Computed values

WN (space group P6$_{3}$mc, #186)
functional: WC
volume per atom: 11.7 Å^3/atom
lab value: WN (P-6m2): volume 10.23 Å³/atom (diffraction)

Co6ZrSiGe5 (space group P6mm), -3% biaxial strain in the (0001) plane
functional: MACE-MPA-0 (machine-learned potential)
volume per atom: 12.6 Å^3/atom

GeS2 (space group Pa-3)
functional: r2SCAN+D3(BJ)
volume per atom: 17.5 Å^3/atom
lab value: GeS2 (I-42d): volume 22.88 Å³/atom (diffraction)

ordered ZnS$_{0.4}$Se$_{0.4}$Te$_{0.2}$ (space group R3m, #160)
functional: PBEsol
volume per atom: 22.2 Å^3/atom

Si$_{2}$CGe (space group P3m1, #156)
functional: PBEsol
volume per atom: 15.5 Å^3/atom

SnPbBa$_{6}$O$_{2}$ (space group P4/mmm, #123)
functional: LDA
volume per atom: 31.1 Å^3/atom

GeSi$_{2}$N$_{4}$ (space group P2$_{1}$/m, #11), uniaxially strained by -1% along [010]
functional: PBEsol
volume per atom: 11.0 Å^3/atom

Tl2CrI6O18 (space group R-3)
functional: PBE+U
volume per atom: 16.8 Å^3/atom